DFT results

orthorhombic LaAsTe in No. 62; r²SCAN; energy of formation -1.50 eV per atom
trigonal Mg₂In₂Se₅ in No. 164; r²SCAN; electron-phonon coupling λ with 0.05 holes per atom in r2SCAN 0.401; logarithmic mean energy of the phonons that couple with 0.05 holes per atom in r2SCAN 9.2 meV; superconducting temperature by anisotropic theory with 0.05 holes per atom in r2SCAN 0.3 K; superconducting temperature with 0.05 holes per atom in r2SCAN 0.3 K
orthorhombic Pd₂Au₃In₃(031) in No. 55; r²SCAN+rVV10; surface energy 1.10 J/m²
wolframite InTaO4 in P2/c; DD-RSH-CAM with spin-orbit coupling; calculated excess of the least direct gap over the band gap by DD-RSH-CAM 0.17 eV
HfVO4 in Cmmm; r²SCAN; largest atomic moment 0.82 μB; magnetisation 0.00 T; lead of parallel spins over the best other order -1 meV per magnetic atom
monoclinic Sr₃CaTi₄O₁₂ in No. 5; r²SCAN+rVV10; calculated band gap 2.50 eV
tetragonal KNaLaTaO₅ in No. 129; r²SCAN+rVV10; net moment 0.00 μB per atom
orthorhombic hafnium oxide (HfO₂) in No. 29; r²SCAN+rVV10; density 10.56 g/cm³; energy above competing phases 15 meV/atom; cohesive energy 7.98 eV/atom [measured: HfO2 (phase not stated): cohesive energy 7.815 eV per atom (heats of formation); HfO2 (tetragonal, P42/nmc): density 10.01 g/cm³ (theoretical density)]
orthorhombic ErIrGe in No. 62; r²SCAN; highest zone-centre line's slope with pressure 2.61 cm⁻¹ per GPa; highest zone-centre line's Grüneisen parameter 1.71; highest Raman-active line's slope with pressure 2.61 cm⁻¹ per GPa; least Grüneisen parameter of a zone-centre line above 50 cm⁻¹ 1.25; bulk modulus under hydrostatic pressure 148 GPa; highest vibration at Γ, without the longitudinal shift 226 cm⁻¹
Ag2InGaO4 in P2/m; HSE; energy of formation -1.15 eV per atom
γ-Nb₄N₃(001) in No. 139; r²SCAN; surface energy 1.83 J/m²
hexagonal U₂Ga₃Al in No. 187; r²SCAN, for the best-conducting or the mean polarisation (remark: above a zero of ε1 at 0.36 eV that is too damped to count); energy of the lowest plasmon for the best-conducting or the mean polarisation 14.21 eV
cubic Ga₇AlAs₈ in No. 216; r²SCAN; bulk modulus 73 GPa
tetragonal Cu₂BeGeSe₄ in No. 82; r²SCAN; calculated Kane energy of the transition across the least direct gap 1.62 eV
α′-Ag3In in Pm-3m; r²SCAN; net moment 0.00 μB per atom
tetragonal Ag₂CdSiTe₄ in No. 82, temperature: 600, bands: hse06, carriers: holes, doping: 19; phonons at Γ and the response to a field (r²SCAN+rVV10); static permittivity, as AMSET was given it 11.2; polar phonon's effective energy 18 meV
orthorhombic Sr₂Au₂Sn in No. 71; r²SCAN+rVV10; bulk modulus 56 GPa
orthorhombic CdGaON in No. 29; r²SCAN+rVV10; shear modulus 52 GPa; Young's modulus 140 GPa
monoclinic Zr₆P₂N in No. 12; r²SCAN; net moment 0.00 μB per atom
orthorhombic LuWN₂ in No. 62; r²SCAN+rVV10; density 14.13 g/cm³; energy above competing phases -29 meV/atom; cohesive energy 7.02 eV/atom; states at Fermi level 0.06 per eV per atom
monoclinic Cs₂Gd₄Cu₄S₉(001) in No. 12; r²SCAN; surface energy 0.42 J/m²
chalcopyrite cadmium silicon arsenide; strained cells' stresses (r²SCAN); longitudinal modulus, as AMSET was given it 115 GPa
Tl2MgF4 in I4/mmm; r²SCAN; energy of formation -2.74 eV per atom
weberite-type calcium pyroantimonate; r²SCAN; share of the positive part of the expansion at 300 K that modes with a negative Grüneisen parameter cancel, by r2SCAN 3 %; mean linear thermal expansion at 300 K in the full quasi-harmonic approximation by r2SCAN 7.9 10⁻⁶/K [measured: linear thermal expansion coefficient 9.07 10⁻⁶/K (298 to 1273 K, in situ high-temperature powder X-ray diffraction)]